[DFT-r2SCAN] hexagonal molybdenum phosphide, -1.5% biaxial strain in the (0001) plane, other dimensions held: electronic density of states near the Fermi level (within about 0.2 eV) = 0.342 states/eV per atom, Fermi-surface average of v_F = 6.846 10⁵ m/s, strain energy = 10.47 meV atom⁻¹, mean in-plane normal stress in the tension-positive convention = -7.914 GPa
[GFN1-xTB (tight binding)] TaSi3C4 (space group Pm), at 3 GPa: electronic density of states near the Fermi level (within about 0.2 eV) = 0.352 states/eV per atom
[DFT-PBE] NiAl2 (space group Immm): electronic density of states near the Fermi level (within about 0.2 eV) = 0.271 states/eV per atom, Fermi-surface average of v_F = 7.719 10⁵ m/s
[DFT-PBE] TaC (space group P-6m2), on the lattice of TaN: electronic density of states near the Fermi level (within about 0.2 eV) = 0.717 states/eV per atom, Fermi-surface average of v_F = 4.163 10⁵ m/s
[DFT-PBEsol] Ni (space group Im-3m): electronic density of states near the Fermi level (within about 0.2 eV) = 1.673 states/eV per atom, spin polarization ratio near the Fermi energy = -62.45 %, maximum site-projected spin moment = 0.551 μB, energy relative to fcc = 100.7 meV atom⁻¹; vs measured: Ni (Fm-3m): ordered moment = 0.62 μB (for Ni, neutron scattering)
[optB88-vdW] CrMoN2 (space group P63/mmc), +3.6% biaxial strain in the (0001) plane: electronic density of states near the Fermi level (within about 0.2 eV) = 0.733 states/eV per atom, strain energy = 42.03 meV atom⁻¹, mean in-plane normal stress in the tension-positive convention = 20.02 GPa
[DFT-r2SCAN] GeBiInTe4 (space group I-4m2), at 2 GPa (remark: doubtful): electronic density of states near the Fermi level (within about 0.2 eV) = 0.223 states/eV per atom
[DFT-PBEsol] ordered Ga1.5Al0.5NAs (space group Cmm2), +0.5% biaxial strain in the (001) plane: electronic density of states near the Fermi level (within about 0.2 eV) = 0.126 states/eV per atom, strain energy = 0.247 meV atom⁻¹, mean in-plane normal stress in the tension-positive convention = 0.662 GPa
[revPBE] Hf2MoN3 (space group P-3m1): electronic density of states near the Fermi level (within about 0.2 eV) = 0.486 states/eV per atom
[DFT-r2SCAN] Ga4SbP4As (space group R3m), on the lattice of Ga4AlP4As: electronic density of states near the Fermi level (within about 0.2 eV) = 0.293 states/eV per atom
[DFT-PBE] Fe4Co3Ni (space group Im-3m), -2% uniaxial strain along [111]: electronic density of states near the Fermi level (within about 0.2 eV) = 1.060 states/eV per atom, spin polarization ratio near the Fermi energy = -71.77 %, maximum site-projected spin moment = 2.741 μB, strain energy = 4.632 meV atom⁻¹, σ_uniaxial (tensile > 0) = -6.608 GPa
[DFT-r2SCAN] ordered Hf0.5Ti0.5Si (space group Cmmm) (remark: doubtful): electronic density of states near the Fermi level (within about 0.2 eV) = 0.487 states/eV per atom